DFT results

Measurements on Li2S (Fm-3m) find a volume of 15.62 Å³/atom (diffraction). With PBEsol, we obtain for antifluorite Li2S (space group Fm-3m) (remark: doubtful) an atomic volume of 15.0 Å3/atom. Calculations on γ-molybdenum monocarbide with SevenNet-0 (machine-learned potential) yield an atomic volume of 10.5 Å3/atom. With PBEsol, we obtain for ordered InSb₀.₂₅As₀.₇₅ (space group No. 215) a longitudinal acoustic velocity (polycrystalline average) of 3.844 km/s, a polycrystalline transverse sound velocity of 2.052 km/s and an elastic Debye temperature θ_D of 220.0 K. Calculations on ZnCdBeTe₃ (space group No. 156) with PBE yield a theoretical E_gap of 1.11 eV. When unstrained BaSe (Fm-3m) is measured, the volume is 35.94 Å³/atom (diffraction). With PET-MAD-S 1.6 (machine-learned potential), we obtain for rock-salt barium selenide (uniaxially strained by -1% along [110]) an atomic volume of 36.4 Å3/atom. Calculations on ordered Mg₀.₅Zn₀.₅Se (space group No. 166) with PET-MAD-S 1.6 (machine-learned potential) yield a lowest q = 0 optical phonon frequency ν_opt (minus sign if imaginary) of 64.37 1/cm. In the lab, WN (P-6m2) shows a volume of 10.23 Å³/atom (diffraction). Calculations on δ-WN (space group P-6m2) with RPBE+SOC yield an atomic volume of 10.5 Å3/atom. Calculations on Ta₂HfC₃ (space group No. 164) with PBEsol yield a lattice constant a of 3.175 Å, a cell parameter along the c axis of 7.779 Å, a ρ of 14.09 g/cm3 and a mean distance to the closest neighbouring atom of 2.237 Å. When InP (F-43m) is measured, the volume is 25.03 Å³/atom (diffraction). Calculations on zinc-blende InP (space group F-43m) with r2SCAN yield an atomic volume of 25.7 Å3/atom. Experimentally, unstrained AlP (cubic, F-43m) has a thermal conductivity of 92 W/(m K). Experimentally, unstrained AlP (zincblende, F-43m) has a thermal conductivity of 90 W/(m K) (298 K) and a thermal conductivity of 0.9 W/(cm K). Calculations on B3 aluminum phosphide (uniaxially strained by -1% along [111]) with PET-OMAD-S (machine-learned potential) yield an average κ_L at 300 K of 87.66 W m-1 K-1, a κ_L (⊥ c, 300 K) of 89.29 W m-1 K-1, a lattice thermal conductivity parallel to c (300 K) of 84.41 W m-1 K-1 and an average lattice thermal conductivity of the isotopically pure crystal at 300 K of 87.66 W m-1 K-1. Experimentally, Pt (Fm-3m) has a C44 of 76.5 GPa (fcc), a plasma energy of 5.15 eV (fcc, optical), a Poisson's ratio of 0.39 (298 K), a longitudinal speed of sound of 3.96 km/s (298 K) and a transverse speed of sound of 1730 m/s (293 K). With LDA, we obtain for fcc platinum an elastic stiffness c44 of 95.56 GPa, a free-carrier plasma energy averaged over all directions of 9.107 eV, an orientationally averaged ρλ figure of merit of 3.367 10⁻¹⁶ Ω m², an isotropic Poisson ratio (VRH) of 0.392, a longitudinal acoustic velocity (polycrystalline average) of 4.291 km/s and a polycrystalline transverse sound velocity of 1.812 km/s. With PET-MAD-S 1.6 (machine-learned potential), we obtain for hcp Re (space group P63/mmc) (+2.4% biaxial strain in the (0001) plane, other dimensions held) a strain energy per atom of 30.48 meV/atom and a direction-averaged in-plane stress σ_ip (positive for tension) of 13.76 GPa.